Crystal, Symmetry, Functional, Remark, Ratio of bulk to shear moduli (K/G), Longitudinal sound velocity [km s⁻¹], Transverse elastic wave velocity v_t [km s⁻¹], Debye velocity [km s⁻¹], T_Debye [K], Minimum phonon thermal conductivity [W m⁻¹ K⁻¹], expt.
orthorhombic CaSc2Ga4, "Immm, #71", r2SCAN meta-GGA, "metallic, and in good metals electrons carry most of the heat", 1.69, 4.95, 2.85, 3.16, 343, 0.78, -
orthorhombic BaSm2Ti3O10, "Cmcm, #63", r2SCAN meta-GGA, -, 2.10, 6.37, 3.44, 3.84, 486, 1.3, -
CuMn5Se8, F-43m, r2SCAN meta-GGA, "metallic, and in good metals electrons carry most of the heat", 3.53, 4.19, 1.90, 2.14, 230, 0.58, -
tetragonal Ti4FePd3, "P4/mmm, #123", r2SCAN meta-GGA, "metallic, and in good metals electrons carry most of the heat", 2.66, 5.40, 2.70, 3.03, 367, 0.99, -
NiPd2Te6, P-31m, r2SCAN+rVV10, "metallic, and in good metals electrons carry most of the heat", 2.21, 3.47, 1.85, 2.06, 213, 0.48, -
rhombohedral La4Ge3S12, "R3c, #161", r2SCAN meta-GGA, -, 2.55, 4.33, 2.20, 2.46, 255, 0.59, -
tetragonal V7Au, "I4/mmm, #139", r2SCAN meta-GGA, "metallic, and in good metals electrons carry most of the heat", 2.51, 5.66, 2.89, 3.23, 403, 1.1, -
trigonal CrFeGaC, "P-3m1, #164", r2SCAN meta-GGA, "metallic, and in good metals electrons carry most of the heat", 1.66, 6.46, 3.74, 4.15, 549, 1.5, -
monoclinic CaPdScO4, "C2/c, #15", r2SCAN meta-GGA, -, 2.31, 6.36, 3.33, 3.72, 476, 1.3, -
monoclinic Ca(IO3)2·H2O, "P21/c, #14", r2SCAN meta-GGA, -, 1.66, 3.85, 2.23, 2.47, 311, 0.82, -
monoclinic LaInGeSe4, "P21, #4", r2SCAN+rVV10, -, 1.74, 2.86, 1.63, 1.82, 177, 0.37, -
tetragonal YMgSn, "I4/mmm, #139", r2SCAN meta-GGA, "metallic, and in good metals electrons carry most of the heat", 1.44, 4.85, 2.91, 3.22, 325, 0.68, -
tetragonal Mg5Pd4Zn4, "I4/m, #87", r2SCAN meta-GGA, "metallic, and in good metals electrons carry most of the heat", 3.75, 4.34, 1.92, 2.17, 253, 0.70, -
tetragonal Sr10Ge6F, "I-42m, #121", r2SCAN meta-GGA, "metallic, and in good metals electrons carry most of the heat", 1.45, 3.97, 2.38, 2.64, 251, 0.50, -
monoclinic Sr3Hf2ZrAs6, "C2/m, #12", r2SCAN meta-GGA, "metallic, and in good metals electrons carry most of the heat", 1.49, 4.64, 2.76, 3.06, 313, 0.67, -
LaPd2Ga2, I4/mmm, r2SCAN meta-GGA, "metallic, and in good metals electrons carry most of the heat", 4.77, 3.92, 1.59, 1.80, 198, 0.54, "LaPd2Ga2 (Cmme): Debye temperature = 174 K (calorimetric, T^3 term of the low-temperature heat capacity)"